monoclinic AlBIn2Sb4 (010) (space group Cm), 8.6 Å thick by HSE06 => ionization energy 5.02 eV
rhombohedral Hf2NZn (11-20) (space group R-3m), 8.0 Å thick by PBEsol => E_vac − EF 3.33 eV
Mg3PdPt, (001) film, ~9 Å slab cut parallel to {110} of the tetragonal parent structure, with Ag occupying the outermost Mg sites by r²SCAN => average DOS within approximately ±0.2 eV of the Fermi level 0.314 states/eV per atom
tetragonal Fe3Mn2 (space group P4/mmm), Cr_Mn (site 1 of 2), x_Cr = 12.5% by PBEsol (remark: doubtful: the cell isn't fully relaxed) => average DOS within approximately ±0.4 eV of the Fermi level 1.177 states/eV per atom, spin polarization around the Fermi energy -14.76 %, cell spin magnetic moment 5.976 Bohr magnetons, maximum site-projected spin moment 1.989 Bohr magnetons
orthorhombic Cd3HgS4 (space group Pmn21) by PET-OMAD-S (machine-learned potential) => formation enthalpy -0.52 eV/atom
cubic Mn (111) (space group Pm-3n), 4.1 Å thick by PBEsol (remark: doubtful) => computed band gap Eg 0.00 eV; vs expt.: bulk Mn (P4132): band gap 0 eV (a metal, no gap)
TiVMoCo (space group F-43m), (110) surface, 10.5 Å film by HISS (remark: doubtful: it includes the strain energy of another functional's geometry) => surface energy per unit area 3.09 J m-2
tetragonal RhTa2Zr2 (101) (space group I4/mmm), 13.0 Å thick by r2SCAN+D3(BJ) => average DOS within approximately ±0.2 eV of the Fermi level 0.903 states/eV per atom
Ta6VFe (space group I4/mmm), (100) surface, 11.2 Å film by r²SCAN => average DOS within approximately ±0.2 eV of the Fermi level 1.030 states/eV per atom
tetragonal GeS2 (space group P42/nmc), Cd_Ge, 1 in every 8 substituted by r2SCAN+D3(BJ) => a 3.480 Å, lattice parameter c 11.15 Å, average distance from the dopant site to its 4 nearest neighbors 2.453 Å, atomic volume change ΔΩ/Ω0 1.965 %
monoclinic PtS2Se2Ta (space group Cm) by BEEF-vdW => cell volume per atom 23.0 Å^3/atom
Mg3Ru2PtSn3 (space group P-62m), (10-10) surface, 6.5 Å film by PBEsol (remark: doubtful) => average DOS within approximately ±0.2 eV of the Fermi level 0.651 states/eV per atom
RbLi2F3 (space group Immm), (100) surface, 7.7 Å film by HSE06 => mean NN distance 2.017 Å, separation of the film's two opposite outermost atomic planes 5.986 Å, min. internuclear distance 1.796 Å
monoclinic CuPt4Sn (100) (space group C2/m), 8.8 Å thick by r²SCAN => mean NN distance 2.649 Å, separation of the film's two opposite outermost atomic planes 7.070 Å, min. internuclear distance 2.627 Å
trigonal Al6As3Ga12N14O (space group P31m) by HSEsol => average DOS within approximately ±0.4 eV of the Fermi level 0.116 states/eV per atom
ScPd5As (space group P4/mmm), Si substituting for As, 1 in 4 by optB88-vdW => average DOS within approximately ±0.4 eV of the Fermi level 0.238 states/eV per atom
monoclinic BaLa5Sb6 (space group C2/m), Hf_La (site 3 of 3), 1 in every 15 substituted by r²SCAN => a 8.079 Å, length of lattice vector b 14.01 Å, lattice parameter c 8.073 Å, average distance from the dopant site to its 6 nearest neighbors 3.036 Å, atomic volume change ΔΩ/Ω0 -1.949 %
orthorhombic BeCdSe2 (100) (space group Pmn21), 5.8 Å thick by r²SCAN => surface energy per unit area 0.39 J m-2
Ti3NbGe5Si3 (space group P2), Cu substituting for Ge (next to 4 Ge, 1 Nb, 5 Si and 4 Ti), 1 in 15 by optB86b-vdW => average DOS within approximately ±0.4 eV of the Fermi level 0.398 states/eV per atom
BaMgCu2 (space group R-3m) by PBEsol => elastic-constant Debye temperature TD 207.6 K
tetragonal CdCu2GeSe4, B_Ge, 1 in every 8 substituted by r²SCAN => a 5.746 Å, lattice parameter c 11.01 Å, average distance from the dopant site to its 4 nearest neighbors 2.103 Å, atomic volume change ΔΩ/Ω0 -1.643 %
Ag5Cu (space group Cm), (010) surface, 7.1 Å film by r²SCAN => surface energy per unit area 1.10 J m-2
rhombohedral Al4AsInSb4 (11-20) (space group R3m), 6.5 Å thick by HISS => electron affinity (EA) 4.69 eV
CeCoGeH, (100) film, around 10 angstroms thick, outermost cerium swapped out for lanthanum by HSE06 => average DOS within approximately ±0.2 eV of the Fermi level 0.252 states/eV per atom
RbCsAu4P2 (space group F222) by rMGGAC => median of the energy distribution of optical transitions 3.478 eV
GdSi, (010) film, around 8 angstroms thick, outermost gadolinium swapped out for titanium by HSE06 => computed band gap Eg 0.00 eV
Ge5S2Se2Te (space group Cm) by rev-vdW-DF2 => cell volume per atom 23.9 Å^3/atom
cubic Al2CuPd (110) (space group Fm-3m), 10.6 Å thick by HSE06 (remark: doubtful: it includes the strain energy of another functional's geometry) => surface energy per unit area 1.20 J m-2
tetragonal Ag2Cu3 (101) (space group P4/mmm), 8.3 Å thick by MACE-MPA-0 (machine-learned potential) => surface energy per unit area 1.12 J m-2
monoclinic Hf2S8SnZr (space group Pm), sheet, 2L by rev-vdW-DF2 => ionization energy 6.64 eV
Ag4Si (space group P-421c), (110) surface, 7.7 Å film by r²SCAN => E_vac − EF 4.30 eV
rhombohedral CaMg3O8 (space group R-3) by LDA (remark: doubtful: it includes the strain energy of another functional's geometry) => mixing energy relative to MgO2 and CaO2 in the Pa-3 structure 9.829 meV atom⁻¹